Calculated properties

At the HSE06@PBE level, the (010) face of demicheleite-(I) (bismuth sulfoiodide) (6.2 Å thick film) shows an electron affinity (EA) of 3.80 eV. When BiSI (Pnma) is measured, the electron affinity is 4.3 eV (film, nanostructure, UPS ionisation energy minus optical gap).
According to PBEsol, P substituting for O (site 1 of 4) in SnSiO4 [P21] (1 in 16) has a cell length a of 5.601 angstrom, a unit-cell parameter b of 4.250 angstrom, a lattice parameter c of 7.921 angstrom, an average distance from the dopant atom to the nearest neighboring atom of 2.224 angstrom and a relative change in volume per atom of 6.918 %.
According to r2SCAN, Cd substituting for In (site 2 of 3) in Th3In5 [Cmcm] (1 in 20) has a cell length a of 10.32 angstrom, a unit-cell parameter b of 8.279 angstrom, a lattice parameter c of 10.39 angstrom, an average distance from the dopant site to its 10 nearest neighbors of 3.264 angstrom and a relative change in volume per atom of -0.131 %.
At the Buckingham (force field) level, the anatase titanium dioxide(110) surface [I41/amd] (6.7 Å thick film) shows an E_surf of 2.22 J m-2. In experiments on TiO2 (anatase, I41/amd), the mean surface energy is 0.7 J/m².
At the PET-OMat-S+D3(BJ) (machine-learned potential) level, a neutral Mo vacancy (site 3 of 3) in WMo3S2Se6 [Cm] (24-atom cell, from the pure elements) shows an energy of formation of 5.07 eV.
According to GFN1-xTB (tight binding), Co6 Ni1 Pt1 Si8 [R3] has a bulk modulus B0 of 155 GPa.
According to PBE, the CrSi2-type niobium digermanide(0001) surface (4.5 Å thick film) has an electron work function of 4.27 eV.
At the PBEsol level, the Be1 P2 Sn1(110) surface [I-42d] (7.6 Å thick film) shows an ionization potential of 5.27 eV.